First-principles data

With r²SCAN+rVV10, we obtain for a Zr3CaSr2O9(110) slab (#123) (atoms: as cut) an ionisation potential from a semi-local functional of 8.53 eV and an E_vac − E_CBM (semilocal DFT) of 4.63 eV.

With DFT-r2SCAN, we obtain for SnGe (F-43m) a volumetric mass density of 5.51 g/cm3, a decomposition energy ΔEd (compound minus competing phases) of 28 meV per atom, an atomization energy per atom of 3.52 eV atom⁻¹ and a density of states at the Fermi energy of 0.00 per eV per atom.

With r²SCAN+rVV10, we obtain for Au2NaSb2 (#12) a volumetric mass density of 8.99 g/cm3, an atomization energy per atom of 3.10 eV atom⁻¹ and a density of states at the Fermi energy of 0.21 per eV per atom.

With r²SCAN+rVV10, we obtain for Cd4CsAs3 (#123) a cell volume per atom of 27 A^3/atom. In the lab, Cd4CsAs3 (P4/mmm) shows a volume of 27.29 Å³/atom (200 K, diffraction).

With the study of adsorption in BEEF-vdW (on RPBE's structures), we obtain for a ReWB(131) slab (#69) a σ_BEEF-vdW(ΔE_ads(H)) of 0.07 eV, a Bayesian error estimate for the CO adsorption energy (BEEF-vdW) of 0.15 eV and a BEEF-vdW ensemble uncertainty in the adsorption energy difference between H and CO of 0.09 eV.

Calculations on a Rh2Pt3Se10(001) slab (#12) with r²SCAN+rVV10 yield a surface energy γ of 0.3 J/m2.

Calculations on Sc3ZnN2 (#194) with DFT-r2SCAN yield a maximum local magnetic moment of 0.03 Bohr magnetons, a μ0M of 0.02 T and a spin polarization ratio at the Fermi energy (absolute value) of 27 %.

Calculations on Ga6Cu3Co (#156) with DFT-r2SCAN yield a K0 of 117 GPa.

Calculations on a Ga7Ca6O16(211) slab (#220) with DFT-r2SCAN yield a surface energy γ of 0.9 J/m2.

Calculations on V2TiC2 (#166) with r²SCAN, quasi-harmonic to first order yield a r²SCAN orientation-averaged coefficient of linear thermal expansion at 300 K of 5.4 ppm/°C, an average linear thermal expansion coefficient from 300 to 1000 K calculated with r2SCAN of 6.9 ppm/°C, an average Grüneisen parameter at 300 K (r2SCAN) of 1.34 and an αV BT (300 K, r²SCAN) of 3.72 MPa/K.

With r²SCAN+U, we obtain for TlFeB2O6 (#148) a volumetric mass density of 6.14 g/cm3 and a decomposition energy ΔEd (compound minus competing phases) of -5 meV per atom.

With DFT-r2SCAN, we obtain for a Pd6Te(0001) slab (#166) a work function φ of 4.7 eV.